Computed values

FeMn2O4 in Fd-3m, using the FeNi2O4 cell parameters | DFT-PBE | theoretical band gap: 0.0 eV
Ba2PdO3 in Immm | DFT-r2SCAN | a-axis lattice constant: 3.844 Å | cell length b: 4.104 Å | lattice parameter c: 13.31 Å | mass density: 6.784 g/cm³ | avg. NN distance r_NN: 2.258 Å | d_min(Pd–first shell): 2.052 Å; vs expt.: a = 3.836, b = 4.08, c = 13.335 Å (powder X-ray diffraction, on the paper's own axes)
BiSb5Te6 in P3m1, +0.5% axial strain in the [11-20] direction | PET-OMAD-S+D3(BJ) (machine-learned potential) | ΔE vs. the undeformed cell: 0.059 meV per atom | uniaxial stress (+ tensile, − compressive): 0.135 GPa
cubic GaN, under 3 GPa | DFT-PBEsol | hole conductivity effective mass (directional harmonic mean): 0.359 m_e; vs expt.: GaN (wurtzite, P63mc) at ambient pressure: hole mass = 0.8 m_e (approximate)
FeSi-type RhSi | r2SCAN+rVV10 | atomic volume: 13 Å³ per atom; vs expt.: RhSi (P21/c): volume = 13.04 Å³/atom (diffraction)
As2SeS2, 2D slab, strained -2% along both in-plane axes | PET-OMat-S (machine-learned potential) | ΔE vs. the undeformed cell: 2.467 meV per atom | average in-plane stress σ_2D (+ tensile, − compressive): -0.375 N/m
Pb2ZrTiO6 in P4mm | DFT-HSE06 | theoretical band gap: 3.7 eV
Li2Pd3TeO8 in R-3m | SevenNet-l3i5 (machine-learned potential) | E_form: -0.9 eV per atom